Calculated properties

Ag16Hg8Ge7IrS32 [P1] was studied in r2SCAN, where its density equals 5.68 g/cm3, its formation energy ΔE<sub>cp</sub> relative to the most competing phases equals 35 meV/atom, its cohesive energy equals 3.05 eV per atom and its DOS(E<sub>F</sub>) equals 0.00 per eV per atom.

SnZn<sub>2</sub>GeN<sub>4</sub> [Pmn2<sub>1</sub>, no. 31] was studied in r2SCAN, where its density equals 6.34 g/cm3, its formation energy ΔE<sub>cp</sub> relative to the most competing phases equals 11 meV/atom and its cohesive energy equals 3.83 eV per atom.

Fe<sub>7</sub>Sc<sub>3</sub>B<sub>2</sub> [R-3m, no. 166] was studied in r2SCAN, where its density equals 5.96 g/cm3, its formation energy ΔE<sub>cp</sub> relative to the most competing phases equals 49 meV/atom, its cohesive energy equals 5.02 eV per atom and its DOS(E<sub>F</sub>) equals 0.37 per eV per atom.

Ca3Pt2Ga [Fd-3m] was studied in r2SCAN, where its density equals 7.20 g/cm3, its formation energy ΔE<sub>cp</sub> relative to the most competing phases equals 191 meV/atom, its cohesive energy equals 4.15 eV per atom and its DOS(E<sub>F</sub>) equals 0.46 per eV per atom.

Within r2SCAN, HgCdTe2 [P-4m2] is found to have a density of 6.67 g/cm3, a formation energy ΔE<sub>cp</sub> relative to the most competing phases of 5 meV/atom and a cohesive energy of 1.90 eV per atom.

Al<sub>4</sub>SiC<sub>4</sub> [P6<sub>3</sub>cm, no. 185] was studied in r2SCAN, where its density equals 3.04 g/cm3, its formation energy ΔE<sub>cp</sub> relative to the most competing phases equals 24 meV/atom and its cohesive energy equals 5.71 eV per atom. Measurements on Al4SiC4 (hexagonal, P63mc) find a density of 3.03 g/cm³.

CoTa<sub>5</sub> [C2/m, no. 12] (NSP calculation) was studied in r2SCAN, where its density equals 15.97 g/cm3, its cohesive energy equals 7.42 eV per atom and its DOS(E<sub>F</sub>) equals 0.658 per eV per atom.

Within r2SCAN, Cu<sub>3</sub>Ca<sub>2</sub>Ge<sub>5</sub> [Ibam, no. 72] is found to have a density of 5.88 g/cm3, a formation energy ΔE<sub>cp</sub> relative to the most competing phases of 56 meV/atom, a cohesive energy of 3.86 eV per atom and a DOS(E<sub>F</sub>) of 0.23 per eV per atom.

Within r2SCAN, Ba8Sr2Au3RhO16 [Pmm2] is found to have a density of 7.21 g/cm3, a formation energy ΔE<sub>cp</sub> relative to the most competing phases of 72 meV/atom and a cohesive energy of 4.81 eV per atom.

Within r2SCAN, RhFe<sub>12</sub> [R-3, no. 148] is found to have a density of 8.20 g/cm3, a formation energy ΔE<sub>cp</sub> relative to the most competing phases of 22 meV/atom, a cohesive energy of 4.75 eV per atom and a DOS(E<sub>F</sub>) of 0.65 per eV per atom.

Pr2C2Te [C2/c] was studied in HSE06, where its density equals 6.29 g/cm3 and its formation energy ΔE<sub>cp</sub> relative to the most competing phases equals -54 meV/atom.

ZnTeF<sub>6</sub> [R-3, no. 148] was studied in r2SCAN+rVV10, where its density equals 4.69 g/cm3, its formation energy ΔE<sub>cp</sub> relative to the most competing phases equals 106 meV/atom and its cohesive energy equals 3.48 eV per atom.

ZnYCsSe<sub>3</sub> [Cmcm, no. 63] was studied in r2SCAN+rVV10, where its density equals 4.90 g/cm3, its formation energy ΔE<sub>cp</sub> relative to the most competing phases equals -27 meV/atom and its cohesive energy equals 4.15 eV per atom. Experiment gives ZnYCsSe3 (Cmcm) a density of 4.864 g/cm³ (orthorhombic, 153 K, calculated from lattice parameters, X-ray).

LiAsSe<sub>2</sub> [Cc, no. 9] was studied in r2SCAN, where its density equals 4.37 g/cm3, its formation energy ΔE<sub>cp</sub> relative to the most competing phases equals -14 meV/atom and its cohesive energy equals 3.01 eV per atom.

Within r2SCAN+rVV10, K4UTeO8 [Cmmm] (no spin) is found to have a density of 4.80 g/cm3 and a cohesive energy of 4.78 eV per atom.

Within r2SCAN, MgSb<sub>2</sub>O<sub>6</sub> [P-31m, no. 162] is found to have a density of 5.75 g/cm3, a formation energy ΔE<sub>cp</sub> relative to the most competing phases of 72 meV/atom and a cohesive energy of 4.53 eV per atom. Experimentally, MgSb2O6 (bystromite, P42/mnm) has a density of 5.7 g/cm³.

Within r2SCAN, GeNb<sub>16</sub>V<sub>15</sub>O<sub>80</sub> [Cm, no. 8] is found to have a density of 3.24 g/cm3, a formation energy ΔE<sub>cp</sub> relative to the most competing phases of 15 meV/atom, a cohesive energy of 6.28 eV per atom and a DOS(E<sub>F</sub>) of 0.15 per eV per atom.

Within r2SCAN+rVV10, rock salt SrO is found to have a density of 5.07 g/cm3, a formation energy ΔE<sub>cp</sub> relative to the most competing phases of -847 meV/atom and a cohesive energy of 5.44 eV per atom. Measurements on SrO (Fm-3m) find a density of 5.1 g/cm³ (rock-salt) and a cohesive energy of 5.18 eV per atom (with the zero-point motion left in, extrapolated to 0 K, from enthalpies of formation and atomisation).

Hf<sub>8</sub>C<sub>3</sub>N<sub>5</sub> [I4/mmm, no. 139] was studied in r2SCAN, where its density equals 13.35 g/cm3, its formation energy ΔE<sub>cp</sub> relative to the most competing phases equals 8 meV/atom, its cohesive energy equals 7.75 eV per atom and its DOS(E<sub>F</sub>) equals 0.20 per eV per atom.

Ba<sub>3</sub>OTe<sub>2</sub> [Pnma, no. 62] was studied in r2SCAN+rVV10, where its density equals 5.20 g/cm3, its formation energy ΔE<sub>cp</sub> relative to the most competing phases equals 47 meV/atom and its cohesive energy equals 4.76 eV per atom.

Within r2SCAN, TlCa<sub>6</sub>Li<sub>2</sub> [Fmmm, no. 69] is found to have a density of 2.47 g/cm3, a formation energy ΔE<sub>cp</sub> relative to the most competing phases of 22 meV/atom, a cohesive energy of 2.12 eV per atom and a DOS(E<sub>F</sub>) of 0.70 per eV per atom.

RbCsSe [P4/nmm, no. 129] was studied in r2SCAN+rVV10, where its density equals 3.99 g/cm3, its formation energy ΔE<sub>cp</sub> relative to the most competing phases equals 33 meV/atom and its cohesive energy equals 2.72 eV per atom.

Ca<sub>6</sub>GeO<sub>8</sub> [Fm-3m, no. 225] was studied in r2SCAN, where its density equals 3.53 g/cm3, its formation energy ΔE<sub>cp</sub> relative to the most competing phases equals 71 meV/atom and its cohesive energy equals 5.56 eV per atom.

Within r2SCAN+rVV10, WN<sub>18</sub> [P-3, no. 147] is found to have a density of 2.68 g/cm3, a formation energy ΔE<sub>cp</sub> relative to the most competing phases of 672 meV/atom and a cohesive energy of 4.44 eV per atom.

YSbSe3 [Pnma] was studied in r2SCAN+rVV10, where its density equals 5.21 g/cm3, its formation energy ΔE<sub>cp</sub> relative to the most competing phases equals 29 meV/atom and its cohesive energy equals 4.26 eV per atom.

AlZnAg<sub>2</sub> [Pmm2, no. 25] was studied in r2SCAN, where its density equals 7.97 g/cm3, its formation energy ΔE<sub>cp</sub> relative to the most competing phases equals 27 meV/atom, its cohesive energy equals 2.72 eV per atom and its DOS(E<sub>F</sub>) equals 0.26 per eV per atom.

Within r2SCAN+rVV10, PdK<sub>2</sub>C<sub>2</sub> [P-3m1, no. 164] is found to have a density of 2.97 g/cm3, a formation energy ΔE<sub>cp</sub> relative to the most competing phases of -6 meV/atom and a cohesive energy of 4.38 eV per atom.

Within r2SCAN, MgAlO(PO4) [Pnnm] is found to have a density of 2.94 g/cm3, a formation energy ΔE<sub>cp</sub> relative to the most competing phases of 107 meV/atom and a cohesive energy of 5.71 eV per atom. Measurements on MgAlO(PO4) (α, monoclinic) find a density of 2.708 g/cm³ (298 K, calculated from X-ray cell).

Within r2SCAN, CaLaCd4 [Imm2] is found to have a density of 6.48 g/cm3, a formation energy ΔE<sub>cp</sub> relative to the most competing phases of -4 meV/atom, a cohesive energy of 2.11 eV per atom and a DOS(E<sub>F</sub>) of 0.71 per eV per atom.

Fe2CoSn [F-43m] was studied in r2SCAN, where its density equals 9.03 g/cm3, its formation energy ΔE<sub>cp</sub> relative to the most competing phases equals 194 meV/atom, its cohesive energy equals 4.26 eV per atom and its DOS(E<sub>F</sub>) equals 0.91 per eV per atom.

Within r2SCAN+rVV10, Sr8Sb5I [I-4] is found to have a density of 4.79 g/cm3, a formation energy ΔE<sub>cp</sub> relative to the most competing phases of -31 meV/atom and a cohesive energy of 3.59 eV per atom.

CuZrSiAs [P4/nmm, no. 129] was studied in revTPSS, where its density equals 6.79 g/cm3 and its DOS(E<sub>F</sub>) equals 0.16 per eV per atom.